Calculated properties

Compound; Symmetry; Theory; Result; measured
beta-lithium arsenate; -; an optimally tuned hybrid (PBE-based, with a spin-orbit correction); excess of the minimum direct energy gap over E_g as predicted by the optimally tuned hybrid 0.12 eV; -
diphosphorus trisulfide (P2S3); P2_1/c; HSE06+D3; average volume per atom 21.0 Å3/atom; -
Ni3Ti-type TiPd3; -; DFT-r2SCAN; average volume per atom 14.8 Å3/atom; TiPd3 (Pm-3m): volume = 13.94 Å³/atom (diffraction)
(CH3NH3)2HgCl4; Cmce; an optimally tuned hybrid with spin-orbit coupling; calculated energy band gap 5.16 eV; -